Relaxed structures from a DFT study of Pt on Zr's site in ZrSiO4 (I41/amd)

They can include metastable forms and reference structures, such as a clean host or a free molecule. Learned potentials proposed many of the starting structures, and made any amorphous part.

A periodic cell (O64PtSi16Zr15), relaxed in r2SCAN with forces of up to 0.12 eV/Å left:
96
Lattice="6.6226 -6.6226 5.988 6.6226 6.6226 5.988 -6.6226 -6.6226 5.988" pbc="T T T"
O -1.222 -1.659 2.665
O 1.222 -1.659 2.666
Si -0.001 -1.66 3.728
Zr 3.321 1.651 3.747
O 3.359 -2.877 4.173
O 3.36 -0.441 4.173
O 0 -2.873 4.81
O 0 -0.449 4.811
Zr 0 -4.954 5.258
Si 3.412 -1.659 5.25
O -4.532 -4.975 5.66
O -2.093 -4.963 5.675
O 2.094 -4.963 5.675
O 4.532 -4.975 5.659
O 2.093 1.643 5.675
O 4.531 1.657 5.66
O 2.156 -1.66 6.306
O 4.624 -1.658 6.346
Si -3.322 -4.967 6.74
Si 3.322 -4.967 6.739
Zr -0.001 -1.658 6.707
Si 3.321 1.648 6.74
Zr 6.624 4.964 6.729
O 0.001 -3.729 7.141
O 0.001 -6.168 7.18
O 6.623 -6.133 7.164
O 6.624 -3.685 7.182
Pt 6.624 -1.661 7.193
O 6.624 0.366 7.182
O 6.623 2.816 7.167
O -3.319 -6.186 7.815
O 3.318 -6.185 7.814
O -3.336 -3.743 7.808
O 3.336 -3.743 7.808
O 3.336 0.424 7.808
O 3.319 2.867 7.815
Zr -3.297 -8.284 8.234
Zr 3.297 -8.282 8.24
Si 0 -4.937 8.236
Zr 3.257 -1.66 8.224
Si 6.623 -4.934 8.252
Si 6.623 1.615 8.253
O -1.22 -8.283 8.636
O 1.219 -8.282 8.635
O -1.208 -1.66 8.645
O 1.209 -1.66 8.645
O 5.393 -1.662 8.752
O 7.853 -1.664 8.753
O -1.235 -4.889 9.28
O 1.236 -4.889 9.281
O 5.404 -4.944 9.325
O 7.841 -4.945 9.326
O 5.403 1.625 9.325
O 7.842 1.626 9.326
Si 0 -8.283 9.743
Zr 3.304 -4.971 9.736
Si 0 -1.66 9.741
Zr 3.3 1.655 9.736
Zr 9.944 1.655 9.734
Si 6.622 -1.661 9.858
O 3.263 -9.501 10.162
O 3.263 -7.062 10.162
O 3.317 -2.871 10.15
O 9.929 -2.871 10.151
O 3.318 -0.446 10.15
O 9.929 -0.446 10.151
O 0 -9.608 10.627
O 0 -6.955 10.623
O 0 -2.877 10.813
O 0 -0.442 10.812
O 6.622 -2.893 10.862
O 6.623 -0.427 10.86
Zr 0.001 -11.538 11.197
Si 3.21 -8.282 11.237
Zr 0 -5.025 11.196
Zr 6.621 -4.99 11.249
Si 3.31 -1.658 11.233
Si 9.936 -1.659 11.233
O 2.091 -4.965 11.648
O 4.529 -4.979 11.663
O 1.998 -8.281 12.333
O 4.466 -8.283 12.294
O 2.09 -1.658 12.3
O 4.535 -1.658 12.298
O 8.712 -1.659 12.299
O 11.155 -1.658 12.302
Si 3.301 -4.974 12.728
Zr 6.622 -1.661 12.797
O 6.623 -6.213 13.131
O 6.624 -3.774 13.168
O 3.285 -6.199 13.796
O 3.303 -3.756 13.803
Zr 3.367 -8.281 14.213
Si 6.623 -5.004 14.223
O 5.389 -5.052 15.27
O 7.857 -5.052 15.27

A periodic cell (O64PtSi16Zr15, charge +2), relaxed in r2SCAN with forces of up to 0.28 eV/Å left:
96
Lattice="6.6226 -6.6226 5.988 6.6226 6.6226 5.988 -6.6226 -6.6226 5.988" pbc="T T T"
O -1.222 -1.649 2.666
O 1.224 -1.649 2.668
Si 0 -1.642 3.732
Zr 3.302 1.652 3.742
O 3.403 -2.872 4.174
O 3.368 -0.433 4.182
O -0.001 -2.848 4.827
O 0.001 -0.424 4.8
Si 3.407 -1.654 5.235
Zr 0 -4.94 5.252
O 4.524 -4.99 5.65
O -4.524 -4.992 5.651
O -2.087 -4.957 5.665
O 2.089 -4.954 5.665
O 2.094 1.654 5.656
O 4.541 1.663 5.661
O 2.19 -1.664 6.313
O 4.628 -1.671 6.395
Si -3.312 -4.968 6.733
Si 3.314 -4.966 6.733
Zr -0.002 -1.645 6.704
Si 3.315 1.652 6.734
Zr 6.623 5.002 6.744
Pt 6.631 -1.527 6.908
O 0 -6.169 7.14
O 6.619 -3.621 7.064
O 6.638 0.467 7.111
O 6.624 -6.089 7.167
O 0.001 -3.727 7.187
O 6.622 2.862 7.15
O -3.32 -6.182 7.818
O 3.319 -6.182 7.816
O -3.306 -3.742 7.807
O 3.306 -3.742 7.81
O 3.348 0.418 7.793
O 3.301 2.871 7.813
Zr -3.304 -8.279 8.226
Zr 3.308 -8.277 8.236
Si 0 -4.975 8.232
Si 6.623 -4.842 8.209
Zr 3.232 -1.656 8.26
Si 6.625 1.678 8.256
O -1.206 -1.65 8.642
O 7.79 -1.657 8.627
O 1.203 -1.65 8.642
O 5.449 -1.609 8.63
O -1.215 -8.198 8.675
O 1.216 -8.191 8.675
O -1.206 -5.014 9.327
O 1.207 -5.014 9.325
O 5.408 -4.869 9.289
O 7.838 -4.868 9.29
O 5.402 1.652 9.307
O 7.846 1.662 9.311
Si 0.001 -8.416 9.722
Zr 3.324 -4.969 9.732
Si -0.001 -1.662 9.73
Zr 3.294 1.652 9.728
Zr 9.953 1.652 9.723
Si 6.62 -1.635 9.79
O 3.327 -2.866 10.144
O 9.92 -2.866 10.144
O 3.366 -0.456 10.14
O 9.88 -0.455 10.141
O 3.222 -9.498 10.163
O 3.259 -7.051 10.169
O 0.006 -9.759 10.515
O -0.001 -2.886 10.794
O 6.613 -2.858 10.815
O -0.001 -0.475 10.827
O 6.635 -0.413 10.808
O -0.013 -7.319 11.008
Zr 0.001 -11.631 11.184
Si 3.218 -8.275 11.218
Zr 6.62 -4.969 11.229
Zr 0.002 -4.908 11.204
Si 3.322 -1.659 11.239
Si 9.924 -1.658 11.239
O 2.084 -4.955 11.646
O 4.53 -4.972 11.647
O 4.429 -8.286 12.303
O 2.088 -1.651 12.29
O 4.541 -1.658 12.307
O 8.706 -1.663 12.31
O 11.155 -1.65 12.293
O 1.99 -8.285 12.372
Si 3.307 -4.971 12.722
Zr 6.62 -1.639 12.768
O 6.624 -6.207 13.095
O 6.627 -3.747 13.188
O 3.266 -6.207 13.78
O 3.323 -3.751 13.799
Zr 3.389 -8.277 14.248
Si 6.624 -5.017 14.209
O 5.383 -5.121 15.248
O 7.863 -5.124 15.248

A periodic cell (O64PtSi16Zr15, charge +2, atomic moments summing to 1.8 μB), relaxed in r2SCAN with forces of up to 0.44 eV/Å left:
96
Lattice="6.6226 -6.6226 5.988 6.6226 6.6226 5.988 -6.6226 -6.6226 5.988" pbc="T T T"
O -1.218 -1.659 2.665
O 1.218 -1.659 2.666
Si -0.001 -1.66 3.734
Zr 3.312 1.652 3.754
O 3.373 -2.878 4.172
O 3.373 -0.442 4.172
O 0 -2.874 4.814
O 0 -0.447 4.814
Si 3.421 -1.66 5.244
Zr 0 -4.953 5.262
O -4.543 -4.966 5.666
O -2.096 -4.959 5.674
O 2.096 -4.959 5.673
O 4.543 -4.965 5.665
O 2.096 1.64 5.673
O 4.543 1.647 5.666
O 2.182 -1.66 6.313
O 4.678 -1.66 6.321
Si -3.323 -4.964 6.739
Si 3.324 -4.964 6.739
Zr 0 -1.658 6.701
Si 3.323 1.645 6.739
Zr 6.624 4.964 6.742
O 0 -3.729 7.147
O 0.001 -6.178 7.188
O 6.623 -6.113 7.159
O 6.624 -3.651 7.177
Pt 6.623 -1.66 7.202
O 6.624 0.333 7.177
O 6.623 2.794 7.16
O -3.316 -6.179 7.82
O 3.316 -6.179 7.819
O -3.351 -3.733 7.804
O 3.351 -3.733 7.804
O 3.351 0.414 7.803
O 3.316 2.86 7.819
Zr -3.317 -8.283 8.223
Zr 3.316 -8.282 8.227
Si 0.001 -4.94 8.231
Zr 3.234 -1.659 8.246
Si 6.623 -4.926 8.258
Si 6.623 1.608 8.259
O -1.224 -8.283 8.634
O 1.224 -8.283 8.633
O -1.205 -1.66 8.641
O 1.205 -1.659 8.641
O 5.398 -1.659 8.745
O 7.849 -1.659 8.745
O -1.227 -4.903 9.291
O 1.228 -4.902 9.291
O 5.404 -4.931 9.32
O 7.842 -4.931 9.321
O 5.403 1.612 9.32
O 7.842 1.613 9.321
Si 0.001 -8.283 9.71
Zr 3.312 -4.97 9.742
Si 0 -1.659 9.735
Zr 3.309 1.653 9.74
Zr 9.934 1.653 9.739
Si 6.623 -1.659 9.865
O 3.25 -9.501 10.162
O 3.25 -7.062 10.162
O 3.31 -2.871 10.153
O 9.937 -2.872 10.153
O 3.311 -0.446 10.154
O 9.937 -0.446 10.154
O -0.001 -9.6 10.616
O -0.001 -6.964 10.613
O -0.001 -2.87 10.813
O 0 -0.449 10.813
O 6.623 -2.896 10.859
O 6.623 -0.424 10.86
Zr 0.001 -11.608 11.199
Si 3.202 -8.282 11.231
Zr 0 -4.955 11.198
Si 3.306 -1.659 11.238
Si 9.941 -1.659 11.238
Zr 6.621 -4.991 11.253
O 2.079 -4.975 11.654
O 4.526 -4.982 11.661
O 1.943 -8.282 12.307
O 4.44 -8.283 12.302
O 2.082 -1.659 12.303
O 4.531 -1.658 12.302
O 8.716 -1.659 12.302
O 11.163 -1.659 12.304
Si 3.3 -4.977 12.727
Zr 6.623 -1.661 12.768
O 6.622 -6.213 13.135
O 6.623 -3.764 13.177
O 3.271 -6.209 13.791
O 3.306 -3.762 13.808
Zr 3.39 -8.281 14.235
Si 6.623 -5.003 14.219
O 5.396 -5.039 15.281
O 7.849 -5.04 15.281

A periodic cell (O64PtSi16Zr15, charge -2), relaxed in r2SCAN with forces of up to 0.17 eV/Å left:
96
Lattice="6.6226 -6.6226 5.988 6.6226 6.6226 5.988 -6.6226 -6.6226 5.988" pbc="T T T"
O -1.228 -1.653 2.68
O 1.228 -1.653 2.681
Si 0 -1.653 3.736
Zr 3.324 1.67 3.738
O 3.376 -2.869 4.178
O 3.377 -0.437 4.178
O 0 -2.88 4.792
O 0 -0.426 4.792
Zr 0.001 -4.982 5.227
Si 3.383 -1.653 5.272
O -4.527 -4.962 5.653
O -2.094 -4.958 5.657
O 2.095 -4.958 5.656
O 4.528 -4.961 5.651
O 2.094 1.653 5.657
O 4.529 1.656 5.653
O 2.11 -1.654 6.284
O 4.545 -1.653 6.425
Si -3.317 -4.958 6.73
Si 3.318 -4.957 6.729
Zr 0 -1.65 6.72
Pt 6.623 -1.655 6.725
Si 3.317 1.652 6.729
Zr 6.623 4.969 6.742
O 6.624 -3.737 7.034
O 6.623 0.431 7.034
O 0.001 -3.734 7.117
O 0.001 -6.164 7.171
O 6.624 -6.168 7.175
O 6.623 2.862 7.177
O -3.316 -6.181 7.804
O 3.316 -6.181 7.803
O -3.316 -3.748 7.808
O 3.317 -3.748 7.808
O 3.316 0.442 7.808
O 3.316 2.875 7.803
Zr -3.293 -8.276 8.228
Zr 3.294 -8.275 8.232
Si 0.001 -4.929 8.219
Si 6.623 -4.895 8.189
Si 6.623 1.588 8.19
Zr 3.345 -1.653 8.259
O -1.229 -8.275 8.573
O 1.23 -8.275 8.572
O -1.212 -1.653 8.637
O 1.212 -1.652 8.638
O 5.241 -1.652 8.99
O 8.004 -1.653 8.992
O -1.239 -4.858 9.257
O 1.24 -4.857 9.258
O 5.406 -4.902 9.281
O 7.84 -4.901 9.282
O 5.405 1.595 9.281
O 7.841 1.595 9.282
Si 0.001 -8.275 9.667
Zr 3.302 -4.952 9.725
Si 0 -1.652 9.723
Zr 3.299 1.648 9.724
Zr 9.945 1.647 9.721
Si 6.623 -1.653 9.782
O 3.246 -9.493 10.167
O 3.246 -7.057 10.167
O 3.208 -2.889 10.189
O 10.039 -2.891 10.188
O 3.208 -0.415 10.188
O 10.039 -0.414 10.189
O 0.001 -9.658 10.456
O 0.001 -6.891 10.455
O 0 -2.863 10.81
O 0 -0.442 10.809
O 6.622 -2.885 10.873
O 6.623 -0.421 10.874
Zr 0.001 -11.554 11.185
Zr 0 -4.995 11.185
Zr 6.621 -4.947 11.219
Si 3.277 -1.652 11.229
Si 9.969 -1.653 11.228
Si 3.24 -8.275 11.259
O 2.095 -4.966 11.64
O 4.529 -4.969 11.644
O 4.512 -8.277 12.273
O 2.081 -1.652 12.33
O 4.513 -1.652 12.276
O 8.734 -1.653 12.276
O 11.164 -1.652 12.331
O 2.079 -8.276 12.413
Si 3.306 -4.97 12.717
Zr 6.622 -1.654 12.715
O 6.623 -6.194 13.106
O 6.623 -3.763 13.161
O 3.306 -6.181 13.794
O 3.306 -3.746 13.791
Zr 3.277 -8.274 14.249
Si 6.623 -4.998 14.207
O 5.384 -5.069 15.247
O 7.861 -5.069 15.247

A periodic cell (O64PtSi16Zr15, charge -4), relaxed in r2SCAN with forces of up to 0.37 eV/Å left:
96
Lattice="6.6226 -6.6226 5.988 6.6226 6.6226 5.988 -6.6226 -6.6226 5.988" pbc="T T T"
O -1.246 -1.634 2.748
O 1.247 -1.633 2.749
Zr 3.328 1.697 3.744
Si 0 -1.646 3.779
O 3.351 -2.865 4.19
O 3.321 -0.413 4.154
O 0 -0.43 4.844
O 0 -2.862 4.868
Si 3.337 -1.622 5.241
Zr 0 -4.977 5.347
O -4.529 -5.001 5.647
O 4.53 -5.001 5.646
O -2.111 -4.944 5.713
O 2.112 -4.945 5.712
O 2.103 1.645 5.698
O 4.54 1.639 5.676
Pt 6.622 -1.375 6.046
O 2.122 -1.658 6.319
O 4.567 -1.529 6.276
Si -3.346 -4.945 6.752
Si 3.347 -4.945 6.751
Zr 0 -1.728 6.8
Si 3.333 1.645 6.757
Zr 6.624 4.975 6.753
O 6.624 -3.852 7.061
O 0.001 -6.214 7.165
O 0.001 -3.835 7.193
O 6.623 -6.268 7.256
O 6.623 0.649 7.287
O 6.623 3.055 7.358
O -3.322 -6.164 7.82
O 3.322 -6.163 7.819
O -3.437 -3.708 7.786
O 3.437 -3.709 7.785
O 3.383 0.437 7.829
O 3.33 2.872 7.819
Zr -3.287 -8.27 8.246
Zr 3.287 -8.269 8.249
Si 6.623 -4.956 8.22
Zr 3.407 -1.642 8.251
Si 0.001 -5.117 8.396
Si 6.623 1.805 8.359
O -1.252 -8.332 8.619
O 1.252 -8.33 8.618
O -1.226 -1.701 8.685
O 1.227 -1.701 8.685
O 5.313 -1.658 8.845
O 7.934 -1.658 8.846
O -1.343 -4.674 9.224
O 1.344 -4.673 9.225
O 5.411 -4.944 9.325
O 7.835 -4.945 9.326
O 5.393 1.732 9.418
O 7.851 1.732 9.419
O 0 -6.519 9.726
Zr 3.296 -4.925 9.735
Si 0.001 -8.281 9.776
Si 0 -1.737 9.771
Si 6.623 -1.651 9.751
Zr 3.293 1.65 9.754
Zr 9.95 1.65 9.75
O 0.002 -9.933 10.117
O 3.303 -7.035 10.142
O 3.271 -9.488 10.177
O 3.296 -2.873 10.204
O 9.951 -2.873 10.205
O 3.294 -0.422 10.193
O 9.954 -0.422 10.194
O -0.001 -0.484 10.826
O -0.001 -2.927 10.883
O 6.623 -2.879 10.857
O 6.623 -0.43 10.85
Zr 0.003 -11.563 11.221
Si 3.285 -8.245 11.228
Si 3.308 -1.644 11.248
Si 9.938 -1.644 11.249
Zr 0.001 -5.223 11.32
Zr 6.621 -4.975 11.256
O 2.083 -4.984 11.665
O 4.519 -4.977 11.687
O 4.5 -8.281 12.306
O 2.055 -8.152 12.263
O 2.107 -1.637 12.337
O 4.531 -1.649 12.306
O 8.714 -1.649 12.306
O 11.139 -1.638 12.339
Si 3.29 -4.977 12.745
Zr 6.622 -1.688 12.766
O 6.623 -6.229 13.121
O 6.625 -3.804 13.18
O 3.241 -6.186 13.817
O 3.292 -3.75 13.807
Zr 3.216 -8.262 14.237
Si 6.623 -5.035 14.253
O 5.335 -5.228 15.215
O 7.911 -5.23 15.214

A periodic cell (O64PtSi16Zr15, charge -3, atomic moments summing to 1 μB), relaxed in r2SCAN with forces of up to 0.42 eV/Å left:
96
Lattice="6.6226 -6.6226 5.988 6.6226 6.6226 5.988 -6.6226 -6.6226 5.988" pbc="T T T"
O -1.235 -1.669 2.717
O 1.236 -1.668 2.718
Zr 3.322 1.688 3.747
Si 0 -1.676 3.766
O 3.32 -2.873 4.182
O 3.322 -0.428 4.162
O 0 -2.905 4.828
O 0 -0.457 4.832
Si 3.306 -1.642 5.25
Zr 0 -5.002 5.298
O -4.521 -5.003 5.659
O -2.098 -4.952 5.686
O 2.099 -4.952 5.685
O 4.522 -5.003 5.658
O 2.096 1.645 5.686
O 4.53 1.657 5.667
Pt 6.623 -1.468 6.212
O 2.073 -1.67 6.303
O 4.5 -1.588 6.326
Si -3.325 -4.956 6.747
Si 3.325 -4.956 6.746
Si 3.32 1.649 6.747
Zr -0.001 -1.726 6.777
Zr 6.624 4.967 6.762
O 6.624 -3.875 7.11
O 6.623 0.564 7.084
O 6.623 -6.283 7.248
O 0.001 -6.21 7.201
O 0.001 -3.819 7.159
O 6.623 2.951 7.256
O -3.288 -6.174 7.822
O 3.288 -6.173 7.821
O -3.394 -3.732 7.8
O 3.394 -3.732 7.8
O 3.323 0.441 7.824
O 3.329 2.873 7.813
Zr -3.287 -8.28 8.246
Si 6.623 -4.994 8.24
Zr 3.398 -1.651 8.243
Zr 3.288 -8.279 8.251
Si 0 -5.039 8.346
Si 6.623 1.669 8.252
O -1.239 -8.344 8.646
O 1.24 -8.343 8.644
O -1.227 -1.671 8.678
O 1.227 -1.671 8.678
O 5.309 -1.635 8.855
O 7.938 -1.635 8.856
O 5.408 -4.983 9.334
O 7.839 -4.983 9.334
O -1.302 -4.653 9.256
O 1.303 -4.653 9.257
O 5.4 1.63 9.329
O 7.845 1.63 9.33
Zr 3.303 -4.934 9.737
Si 0 -1.662 9.747
Zr 3.3 1.647 9.743
Zr 9.945 1.647 9.741
Si 0.001 -8.183 9.773
Si 6.623 -1.661 9.755
O 0 -6.524 9.876
O 3.303 -9.497 10.17
O 3.302 -7.049 10.15
O 3.301 -2.878 10.2
O 9.945 -2.878 10.2
O 3.271 -0.419 10.193
O 9.975 -0.419 10.193
O 0.001 -9.681 10.499
O 6.623 -2.896 10.847
O 0 -0.439 10.82
O 0 -2.859 10.861
O 6.623 -0.45 10.873
Si 3.317 -8.265 11.236
Zr 6.621 -4.983 11.246
Zr 0 -4.949 11.23
Si 3.307 -1.646 11.245
Si 9.939 -1.646 11.245
Zr 0.001 -11.546 11.26
O 2.092 -4.966 11.654
O 4.527 -4.978 11.674
O 4.549 -8.293 12.291
O 2.123 -8.211 12.314
O 4.53 -1.65 12.311
O 8.717 -1.651 12.311
O 2.1 -1.648 12.331
O 11.145 -1.649 12.332
Si 3.302 -4.973 12.736
Zr 6.622 -1.691 12.766
O 6.623 -6.226 13.143
O 6.624 -3.793 13.165
O 3.299 -6.181 13.812
O 3.294 -3.75 13.802
Zr 3.226 -8.273 14.231
Si 6.623 -5.02 14.233
O 5.377 -5.061 15.262
O 7.869 -5.061 15.262

A periodic cell (O64PtSi16Zr15, charge -1, atomic moments summing to 1 μB), relaxed in r2SCAN with forces of up to 0.21 eV/Å left:
96
Lattice="6.6226 -6.6226 5.988 6.6226 6.6226 5.988 -6.6226 -6.6226 5.988" pbc="T T T"
O -1.208 -1.66 2.668
O 1.231 -1.659 2.672
Si 0.011 -1.66 3.737
Zr 3.318 1.661 3.749
O 3.344 -2.877 4.171
O 3.346 -0.441 4.171
O 0.017 -2.882 4.803
O 0.017 -0.437 4.803
Zr 0.003 -4.969 5.255
Si 3.369 -1.659 5.251
O -4.532 -4.953 5.671
O -2.093 -4.971 5.676
O 2.092 -4.956 5.675
O 4.524 -4.973 5.66
O 2.091 1.638 5.675
O 4.525 1.656 5.661
O 2.12 -1.659 6.303
O 4.55 -1.66 6.363
Si -3.318 -4.967 6.743
Si 3.317 -4.963 6.743
Zr 0.014 -1.656 6.73
Si 3.316 1.645 6.742
Zr 6.626 4.963 6.737
O 0.005 -3.739 7.146
O 6.576 -3.698 7.145
Pt 6.532 -1.66 7.119
O 6.575 0.38 7.146
O -0.001 -6.172 7.188
O 6.622 -6.144 7.175
O 6.622 2.825 7.177
O -3.32 -6.189 7.814
O 3.319 -6.184 7.814
O -3.306 -3.755 7.819
O 3.324 -3.746 7.818
O 3.324 0.428 7.817
O 3.32 2.866 7.813
Zr -3.29 -8.284 8.233
Zr 3.307 -8.282 8.238
Si 0 -4.942 8.242
Si 6.613 -4.919 8.237
Si 6.613 1.6 8.24
Zr 3.283 -1.659 8.254
O -1.215 -8.281 8.629
O 1.232 -8.281 8.635
O -1.218 -1.66 8.659
O 1.207 -1.66 8.658
O 7.853 -1.659 8.763
O 5.275 -1.658 8.944
O -1.235 -4.896 9.287
O 1.236 -4.902 9.286
O 5.404 -4.933 9.325
O 7.838 -4.927 9.308
O 5.402 1.613 9.326
O 7.84 1.608 9.309
Si 0.008 -8.282 9.735
Zr 3.302 -4.967 9.742
Si -0.007 -1.659 9.747
Zr 3.298 1.65 9.739
Zr 9.942 1.644 9.733
Si 6.62 -1.659 9.84
O 3.317 -9.5 10.154
O 3.317 -7.064 10.154
O 3.244 -2.888 10.185
O 9.938 -2.879 10.164
O 3.243 -0.43 10.186
O 9.938 -0.439 10.165
O -0.001 -9.61 10.611
O 0 -6.953 10.61
O 0.001 -2.878 10.821
O 0.001 -0.441 10.821
O 6.662 -2.891 10.879
O 6.664 -0.428 10.881
Zr -0.003 -11.534 11.206
Si 3.307 -8.282 11.24
Zr -0.003 -5.028 11.207
Zr 6.623 -4.973 11.247
Si 3.292 -1.659 11.241
Si 9.942 -1.659 11.232
O 2.089 -4.987 11.659
O 4.53 -4.969 11.663
O 4.572 -8.283 12.277
O 2.087 -1.659 12.329
O 4.533 -1.658 12.287
O 8.728 -1.659 12.31
O 11.161 -1.659 12.307
O 2.152 -8.283 12.356
Si 3.306 -4.974 12.73
Zr 6.633 -1.661 12.773
O 6.628 -6.201 13.135
O 6.622 -3.768 13.177
O 3.316 -6.186 13.806
O 3.302 -3.753 13.801
Zr 3.319 -8.28 14.198
Si 6.623 -4.999 14.231
O 5.388 -5.045 15.277
O 7.858 -5.039 15.275

A periodic cell (O64PtSi16Zr15, charge +1, atomic moments summing to 0.9 μB), relaxed in r2SCAN with forces of up to 0.40 eV/Å left:
96
Lattice="6.6226 -6.6226 5.988 6.6226 6.6226 5.988 -6.6226 -6.6226 5.988" pbc="T T T"
O -1.221 -1.659 2.667
O 1.221 -1.659 2.668
Si -0.001 -1.66 3.732
Zr 3.317 1.651 3.755
O 3.365 -2.878 4.179
O 3.366 -0.441 4.178
O 0 -2.872 4.815
O 0 -0.448 4.814
Si 3.419 -1.659 5.249
Zr 0 -4.953 5.267
O -4.537 -4.971 5.664
O -2.097 -4.959 5.679
O 2.097 -4.959 5.678
O 4.538 -4.97 5.662
O 2.096 1.641 5.678
O 4.538 1.653 5.663
O 2.176 -1.66 6.316
O 4.665 -1.66 6.333
Si -3.326 -4.965 6.743
Si 3.326 -4.964 6.743
Zr 0 -1.656 6.703
Si 3.325 1.646 6.742
Zr 6.624 4.964 6.738
O 0 -3.725 7.144
O 0.001 -6.169 7.186
O 6.623 -6.116 7.162
O 6.621 -3.656 7.19
Pt 6.623 -1.661 7.205
O 6.621 0.337 7.191
O 6.623 2.797 7.164
O -3.319 -6.18 7.823
O 3.319 -6.179 7.822
O -3.354 -3.732 7.805
O 3.354 -3.733 7.806
O 3.354 0.414 7.804
O 3.319 2.861 7.821
Zr -3.302 -8.284 8.235
Zr 3.301 -8.283 8.239
Si 0.001 -4.934 8.234
Zr 3.241 -1.659 8.246
Si 6.623 -4.931 8.26
Si 6.623 1.612 8.262
O -1.222 -8.282 8.646
O 1.223 -8.281 8.642
O -1.205 -1.659 8.647
O 1.206 -1.659 8.646
O 5.397 -1.658 8.752
O 7.85 -1.658 8.752
O -1.233 -4.885 9.283
O 1.234 -4.882 9.283
O 5.405 -4.935 9.327
O 7.841 -4.936 9.328
O 5.404 1.616 9.328
O 7.842 1.616 9.328
Si 0.002 -8.281 9.741
Zr 3.307 -4.971 9.743
Si 0.001 -1.659 9.744
Zr 3.303 1.654 9.74
Zr 9.94 1.654 9.739
Si 6.623 -1.659 9.87
O 3.258 -9.502 10.168
O 3.258 -7.061 10.167
O 3.316 -2.87 10.155
O 9.931 -2.871 10.155
O 3.317 -0.447 10.156
O 9.931 -0.446 10.156
O 0 -9.607 10.63
O 0 -6.954 10.629
O 0 -2.873 10.817
O 0 -0.445 10.819
O 6.624 -2.893 10.866
O 6.624 -0.426 10.868
Zr 0.001 -11.561 11.19
Si 3.204 -8.281 11.235
Zr 0 -5 11.191
Si 3.309 -1.659 11.24
Si 9.938 -1.659 11.239
Zr 6.62 -4.99 11.259
O 2.084 -4.97 11.652
O 4.526 -4.981 11.667
O 1.955 -8.282 12.317
O 4.445 -8.283 12.305
O 2.089 -1.659 12.307
O 4.534 -1.658 12.305
O 8.715 -1.659 12.305
O 11.157 -1.659 12.308
Si 3.297 -4.976 12.73
Zr 6.623 -1.661 12.803
O 6.622 -6.216 13.132
O 6.623 -3.772 13.174
O 3.267 -6.209 13.791
O 3.303 -3.762 13.81
Zr 3.384 -8.28 14.235
Si 6.623 -5.007 14.223
O 5.39 -5.056 15.272
O 7.856 -5.058 15.271

A periodic cell (O64PtSi16Zr15, charge -1, atomic moments summing to 1 μB), relaxed in r2SCAN:
96
Lattice="6.6226 -6.6226 5.988 6.6226 6.6226 5.988 -6.6226 -6.6226 5.988" pbc="T T T"
O -1.233 -1.658 2.672
O 1.209 -1.658 2.668
Si -0.012 -1.659 3.736
Zr 3.322 1.653 3.753
O 3.302 -2.876 4.166
O 3.302 -0.442 4.167
O -0.019 -2.883 4.801
O -0.018 -0.436 4.802
Zr -0.002 -4.967 5.255
Si 3.31 -1.659 5.253
O -4.524 -4.974 5.658
O -2.091 -4.957 5.675
O 2.092 -4.972 5.676
O 4.532 -4.952 5.67
O 4.532 1.635 5.67
O 2.091 1.654 5.676
O 2.043 -1.66 6.286
O 4.461 -1.66 6.372
Si -3.317 -4.963 6.741
Si 3.317 -4.968 6.742
Zr -0.016 -1.66 6.728
Si 3.317 1.649 6.742
Zr 6.619 4.964 6.738
O -0.005 -3.74 7.147
O 6.675 -3.697 7.148
Pt 6.724 -1.658 7.121
O 6.674 0.378 7.147
O 0.001 -6.174 7.186
O 6.624 -6.144 7.178
O 6.624 2.826 7.179
O -3.319 -6.184 7.812
O 3.318 -6.19 7.812
O 3.303 -3.755 7.819
O -3.322 -3.747 7.817
O 3.302 0.436 7.818
O 3.318 2.871 7.812
Zr -3.309 -8.282 8.239
Zr 3.291 -8.282 8.239
Si 0 -4.944 8.24
Si 6.634 -4.918 8.239
Zr 3.298 -1.659 8.207
Si 6.633 1.6 8.239
O -1.231 -8.282 8.641
O 1.212 -8.281 8.634
O -1.206 -1.659 8.658
O 1.216 -1.659 8.658
O 5.395 -1.659 8.749
O 7.977 -1.659 8.946
O -1.234 -4.906 9.287
O 1.233 -4.9 9.288
O 5.406 -4.926 9.308
O 7.844 -4.931 9.326
O 5.406 1.606 9.308
O 7.843 1.613 9.326
Si -0.009 -8.282 9.742
Zr 3.306 -4.964 9.734
Si 0.007 -1.659 9.748
Zr 3.307 1.646 9.734
Zr 9.943 1.652 9.74
Si 6.626 -1.659 9.832
O 3.28 -9.5 10.16
O 3.28 -7.063 10.161
O 3.313 -2.879 10.163
O 10.003 -2.889 10.184
O 3.313 -0.438 10.163
O 10.003 -0.428 10.185
O -0.001 -9.611 10.618
O -0.001 -6.952 10.618
O -0.002 -2.878 10.821
O -0.002 -0.441 10.822
O 6.579 -2.887 10.875
O 6.579 -0.432 10.876
Zr 0.003 -11.537 11.211
Si 3.253 -8.282 11.24
Zr 0.003 -5.027 11.212
Zr 6.62 -4.974 11.243
Si 3.306 -1.659 11.23
Si 9.953 -1.659 11.238
O 2.099 -4.966 11.646
O 4.531 -4.984 11.663
O 4.503 -8.282 12.29
O 2.087 -1.659 12.305
O 4.518 -1.659 12.311
O 8.713 -1.659 12.287
O 11.155 -1.659 12.329
O 2.075 -8.283 12.354
Si 3.305 -4.978 12.729
Zr 6.612 -1.659 12.776
O 6.617 -6.201 13.135
O 6.624 -3.767 13.174
O 3.3 -6.194 13.805
O 3.304 -3.757 13.801
Zr 3.343 -8.281 14.243
Si 6.623 -4.997 14.228
O 5.389 -5.035 15.275
O 7.856 -5.041 15.276
